## Mg5PdIn2 in I4/mmm
PET-OMAD-S (machine-learned potential) results
B_0: 54 GPa

## L12 TiPt3, Sc_{Ti} center, 1 in 8
HSE06 results
remark: doubtful
electronic density of states near the Fermi level (within about 0.4 eV): 0.213 states/eV per atom

## chalcopyrite CuGaS2 in I-42d, Au substituting for Ga, 25% Au
HSE06 results
calculated maximum bandgap in the neighbourhood of the Fermi energy: 1.474 eV
calculated HOMO-LUMO gap: 0.000 eV
observed: undoped CuGaS2 (chalcopyrite, I-42d): band gap = 2.5 eV

## PtN2 in Pa-3, Mo substituting for Pt, 1 in 16
GGA-PBEsol results
remark: doubtful: the moment doesn't fit the electron count, so bands are partly filled on this k-mesh
net spin magnetisation per cell: 2.374 μ_B
largest on-site spin moment: 1.426 μ_B

## ThNI in P4/nmm, ultrathin sheet, 3 layers
SevenNet-0+D3(BJ) (machine-learned potential) results
cleavage energy: 0.33 J/m^2

## Y2AlGaO6 in P2_1/c
r²SCAN results
enthalpy of formation: -3.37 eV/atom

## Hf3Fe in Cmcm
SevenNet-0 (machine-learned potential) results
elastic-constant Debye temperature T_D: 116.1 K

## YScTa2Ir4SbP3 in Pm
r²SCAN results
remark: doubtful
harmonic mean of the directional hole effective masses: 0.617 m_0

## BaSr4SnS6 in C2/m
r²SCAN results
excess enthalpy over a mechanical mixture of C2/m Ba5SnS6 and C2/m Sr5SnS6: 7.982 meV/atom

## Zr2TiC in P-6m2, B_{C} center, 1 in 8
r2SCAN+SOC results
remark: doubtful: it includes the strain energy of another functional's geometry
substitution energy E_sub: 1.24 eV

## FeRuCo4Ga8 in P4/mmm
r²SCAN results
remark: doubtful
enthalpy of formation: -0.19 eV/atom

## Li2BaSiSTe2Se in Cm
PET-OMat-S (machine-learned potential) results
isotropic aggregate V_S: 1.819 km/s
elastic-constant Debye temperature T_D: 199.1 K

## CaCuIn in P31m, V_{Cu}⁰ center (next to 3 Ca and 6 In), 27-atom cell
optB88-vdW results
electronic density of states near the Fermi level (within about 0.4 eV): 0.574 states/eV per atom

## TaMoS3Se in R3m, Br substituting for Se, 1 in 4
HISS results
electronic density of states near the Fermi level (within about 0.4 eV): 0.279 states/eV per atom

## chalcopyrite CuAlSe2 in I-42d, Ir_{Al} center, 1 in 10
LDA results
remark: doubtful
net spin magnetisation per cell: 0.214 μ_B
largest on-site spin moment: 0.094 μ_B

## InAl3Te4 in P6_3mc
HSE06+D3(BJ) results
calculated maximum bandgap in the neighbourhood of the Fermi energy: 1.135 eV
calculated HOMO-LUMO gap: 1.135 eV

## PtSSe in Pm, sheet, 1 layer
TM results
remark: doubtful: it includes the strain energy of another functional's geometry
enthalpy of formation: -0.33 eV/atom

## TaMoSe3Te in Cm, ultrathin sheet, 2 layers
r2SCAN+rVV10 results
remark: doubtful
work function: 5.24 eV

## Cu7P in Fm-3m, V_{P}⁰ center, 32-atom cell, Cu-rich
r²SCAN results
formation energy: 0.98 eV

## Pb2SeTe in Pmmn
HSE06 results
calculated maximum bandgap in the neighbourhood of the Fermi energy: 0.422 eV
calculated HOMO-LUMO gap: 0.422 eV
observed: PbSe0.5Te0.5 (alloy, Fm-3m): band gap = 0.3 eV (300 K, optical gap)

## skippenite (Bi2Se2Te) in R-3m, Li substituting for Bi, 1 in 14
LDA results
remark: doubtful: it includes the strain energy of another functional's geometry
substitution energy E_sub: -0.07 eV

## Ta2Nb3Fe in Cm
GGA-PBEsol results
B_0: 203 GPa

## LaIr3Pt2 in P6/mmm, Ba_{La} center, 1 in 6
r2SCAN+rVV10+SOC results
remark: doubtful
substitution energy E_sub: 2.28 eV

## FePt3Ni8 in P2/m, V_{Ni}⁰ center (site 1 of 5), 24-atom cell, from the pure elements
HSE06 results
remark: doubtful: it includes the strain energy of another functional's geometry
formation energy: 1.59 eV